First-principles data

With DFT-PBE, we obtain for Ni5Ge2B (I4/mcm) a density ρ of 8.34 g/cm³, a cohesive energy of 4.96 eV per atom and an electronic density of states at the Fermi level N(EF) of 0.30 per eV per atom.
With DFT (r2SCAN), we obtain for δ-NiIn a formation energy of -0.12 eV per atom. Measurements on NiIn (P6/mmm) find a formation enthalpy of -0.245 eV per atom (at 298 K).